{"compound": "ScInGaN₃", "space_group": "Imm2, #44", "method": "PET-OMat-S (machine-learned potential)", "incompressibility [GPa]": 137}
{"compound": "In2AlP2As", "space_group": "I-4m2", "method": "GFN1-xTB (tight binding)", "incompressibility [GPa]": 66}
{"compound": "CoCuAl₂", "space_group": "P4/mmm, #123", "method": "MACE-MPA-0 (machine-learned potential)", "incompressibility [GPa]": 157}
{"compound": "ordered Al₁.₅Ga₀.₅S₃", "space_group": "R3, #146", "method": "MACE-MPA-0+D3(BJ) (machine-learned potential)", "incompressibility [GPa]": 103}
{"compound": "PdAu", "space_group": "Pm3̄m, #221", "method": "AM05", "incompressibility [GPa]": 183}
{"compound": "ZrMo₃Si₈", "space_group": "C222, #21", "method": "SevenNet-l3i5 (machine-learned potential)", "incompressibility [GPa]": 156}
{"compound": "TiN", "space_group": "Fm-3m", "system": "on the lattice of ZrN", "method": "PBE", "incompressibility [GPa]": 80, "expt.": "unstrained TiN (rock-salt, Fm-3m): bulk modulus 318 GPa"}
{"compound": "AuAgI₂", "space_group": "R3m, #160", "method": "PBEsol", "incompressibility [GPa]": 39}
{"compound": "RbYMo2O6", "space_group": "P4/mmm", "method": "PET-OMat-S (machine-learned potential)", "incompressibility [GPa]": 155}
{"compound": "ordered Sn₀.₅Ge₀.₅O₂", "space_group": "Cmmm, #65", "method": "PBE", "incompressibility [GPa]": 188}
{"compound": "YInGa₂O₆", "space_group": "P3̄m1, #164", "method": "r2SCAN", "incompressibility [GPa]": 189}
{"compound": "Na₂O", "space_group": "Pn3̄m, #224", "system": "cell parameters taken from Ag₂O", "method": "PET-OMat-S (machine-learned potential)", "incompressibility [GPa]": 56, "expt.": "unstrained Na2O (Fm-3m): bulk modulus 55.6 GPa (synchrotron powder X-ray diffraction in a diamond anvil cell)"}
{"compound": "CSi₃", "space_group": "P4̄m2, #115", "method": "GFN1-xTB (tight binding)", "incompressibility [GPa]": 129}
{"compound": "Cs₃Sr", "space_group": "Pm3̄m, #221", "system": "cell parameters taken from Rb₃Sr", "method": "optB88-vdW", "incompressibility [GPa]": 4}
{"compound": "ordered CsCl₀.₇₅Br₀.₂₅", "space_group": "Pmmm, #47", "method": "MACE-MPA-0 (machine-learned potential)", "incompressibility [GPa]": 15}
{"compound": "HfSSe", "space_group": "P3̄m1, #164", "system": "pressurized to 2 GPa", "method": "rev-vdW-DF2", "incompressibility [GPa]": 51}
{"compound": "TiCoRu₃Si₁₀", "space_group": "R3m, #160", "method": "PET-OMat-S (machine-learned potential)", "incompressibility [GPa]": 148}
{"compound": "rutile WO2", "space_group": "P42/mnm", "method": "LDA", "incompressibility [GPa]": 336}
{"compound": "PtPdCo₂", "space_group": "Pmmm, #47", "method": "PET-OMat-S (machine-learned potential)", "incompressibility [GPa]": 149}
{"compound": "Zr₂CuAuIn", "space_group": "Cmmm, #65", "method": "MACE-MPA-0 (machine-learned potential)", "incompressibility [GPa]": 101}
{"compound": "Cu2O", "space_group": "Pn-3m", "method": "MACE-MPA-0 (machine-learned potential)", "incompressibility [GPa]": 115, "expt.": "bulk modulus 110 GPa (cuprite, 300 K, adiabatic)"}
{"compound": "HfZr₅N₆", "space_group": "Pmmm, #47", "method": "PET-OMat-S (machine-learned potential)", "incompressibility [GPa]": 239}
{"compound": "Sn", "space_group": "Fd3̄m, #227", "system": "pressurized to 8 GPa", "method": "GFN1-xTB (tight binding)", "incompressibility [GPa]": 92, "expt.": "Sn (diamond cubic (alpha), Fd-3m) at ambient pressure: bulk modulus 43 GPa"}
{"compound": "rock-salt InN", "space_group": "Fm3̄m, #225", "method": "LDA", "incompressibility [GPa]": 185, "expt.": "bulk modulus 163 GPa (rock-salt, high-pressure phase, zero-pressure value, energy-dispersive XRD)"}